First-principles data

Crystal  Space group  Method  Volume [Å³ per atom]  experiment
cinnabar-type CdTe  -  r2SCAN  31  CdTe (F-43m): volume 34.01 Å³/atom (diffraction)
trigonal ordered Zn0.25Cd0.75At2  P-3m1, #164  rVV10  39  -